First-principles data

Sn₂Si₃C₂Ge₃ (Imm2, #44) | DFT-PBE | formation energy 0.4 eV/atom
double perovskite La2CrFeO6 (R-3), -3% uniaxial strain along [1-100] | DFT-PBEsol | largest spin moment on one atom 3.754 μB | energy relative to the unstrained cell 0.512 meV/atom | uniaxial stress, positive in tension -1.981 GPa
LaAuAl (P6₃/mmc, #194) | SevenNet-l3i5 (machine-learned potential) | formation energy -0.7 eV/atom
InGaTe₂ (I222, #23), pressure: 2 GPa | DFT-r2SCAN | lattice constant a 6.894 Å | lattice constant b 8.152 Å | lattice constant c 8.219 Å | density 6.323 g/cm³ | mean distance to the nearest neighbour 2.856 Å | shortest distance from Ga to its first shell of neighbours 2.649 Å
NaCl-type ScS, +1.5% equibiaxial strain in (110) | DFT-PBE | volume 18 Å³/atom; vs lab value: unstrained ScS (Fm-3m): volume 17.23 Å³/atom (diffraction)
SnPbSSe, 2D sheet, isotropic in-plane strain of +0.75% | DFT-r2SCAN (remark: doubtful) | ionization energy 3.7 eV
WVS₄ (P6̄m2, #187) | SCAN | net magnetic moment 0.2 μB/atom
Co₃Pt₂Pd (P4/mmm, #123), ε_[110] = -1.6%, uniaxial | DFT-PBEsol | volume 13 Å³/atom
ZrTiO₄ (P2/c, #13), +2% (010) biaxial strain, out-of-plane dimension fixed | BLYP (remark: doubtful) | hole mass (harmonic mean over directions) 1.780 m_e
CaTlScN₂ (R3m, #160) | PET-OMat-S (machine-learned potential) | shear modulus (Hill average) 55.29 GPa | Young's modulus (Hill average) 134.9 GPa | Poisson's ratio (Hill average) 0.220 | longitudinal speed of sound in a polycrystal 4.882 km/s | transverse speed of sound in a polycrystal 2.925 km/s | elastic Debye temperature 379.9 K
B2 NiAl, ε_[001] = +1.2%, uniaxial | DFT-PBEsol | density of states within about 0.2 eV of the Fermi level 0.411 states/eV per atom | mean Fermi velocity 7.056 10⁵ m/s | energy relative to the unstrained cell 0.783 meV/atom | uniaxial stress, positive in tension 1.687 GPa
Sr₂Hg₄CdSn (R3̄m, #166) | PET-OMAD-S (machine-learned potential) | volume 25 Å³/atom
β-Si₃N₄, P63 starting geometry | DFT-PBE | bulk modulus 235 GPa; vs lab value: bulk modulus 234 GPa (β, ceramic, hot-pressed, textured)
Sr3Ru2O7 (I4/mmm) | MACE-MPA-0 (machine-learned potential) | volume 14 Å³/atom; vs lab value: volume 12.96 Å³/atom (diffraction)
ZrTe₂ (P6₃/mmc, #194) | r²SCAN+rVV10 (remark: doubtful: it includes the strain energy of another functional's geometry) | energy relative to the octahedral (1T) structure 108.8 meV/atom
1T-HfSe₂ (P3̄m1, #164) | r²SCAN+rVV10 | calculated band gap 0.8 eV; vs lab value: band gap 1.0 eV (295 K, scanning tunnelling spectroscopy)
rock-salt InN (Fm-3m) | DFT-r2SCAN | shear modulus (Hill average) 109.6 GPa | Young's modulus (Hill average) 275.3 GPa | elastic constant C11 296.4 GPa | elastic constant C12 133.5 GPa | elastic constant C44 133.8 GPa
As₄O₃S₃ (C2, #5) | MACE-MPA-0+D3(BJ) (machine-learned potential) | bulk modulus 22 GPa
geikielite (MgTiO3) (R-3) | DFT-PBEsol | calculated band gap 3.6 eV; vs lab value: band gap 3.7 eV (geikielite)
zinc blende AlAs, ε_[111] = -1.5%, uniaxial | MACE-MPA-0 (machine-learned potential) | energy relative to the unstrained cell 2.024 meV/atom | uniaxial stress, positive in tension -1.839 GPa
In₃Ga₅Se₈, 2D sheet | DFT-PBE (remark: doubtful) | electron affinity 3.8 eV
AgSbBr4 (P2/m), at 1 GPa | DFT (LDA) | lattice constant a 6.228 Å | lattice constant b 3.987 Å | lattice constant c 6.708 Å | density 5.482 g/cm³ | mean distance to the nearest neighbour 2.735 Å
Sn₃PtS₆Se₂ (Cm, #8), pressure: 3 GPa | PBE+D3(BJ) | mean electron effective mass 0.40 m_e
LuYZrTa (Pmm2, #25), -1.5% equibiaxial strain in (001) | SevenNet-l3i5 (machine-learned potential) | energy relative to the unstrained cell 4.501 meV/atom | mean in-plane stress, positive in tension -1.938 GPa
HfSnO4 (P4/mmm) | DFT-r2SCAN (remark: without LO-TO splitting) | highest zone-center phonon frequency 682 cm-1
ZrSi₃C₂Ge₂ (Pm, #6) | PET-OMat-S (machine-learned potential) (remark: without LO-TO splitting) | highest zone-center phonon frequency 881 cm-1
AuC12, sheet | DFT (LDA) | density of states within about 0.2 eV of the Fermi level 0.101 states/eV per atom
CaMnOS (Pmmm) | MACE-MPA-0 (machine-learned potential) | lowest optical phonon at the zone centre (negative if imaginary) -177.3 cm⁻¹
RbPbI₂Br (P4/mmm, #123) | DFT (LDA) | mean electron effective mass 0.14 m_e
KTi2CP (P4mm), -2.25% biaxial strain in the (110) plane | MACE-MPA-0 (machine-learned potential) | lowest optical phonon at the zone centre (negative if imaginary) 93.18 cm⁻¹
Al₄PAs₃ (Pmm2, #25), in the unit cell of Ga₄PAs₃ | PBE0 | calculated band gap 2.6 eV
SnSi₃C₄ (Amm2, #38), ε_[001] = +1.5%, uniaxial | GFN1-xTB (tight binding) | volume 12 Å³/atom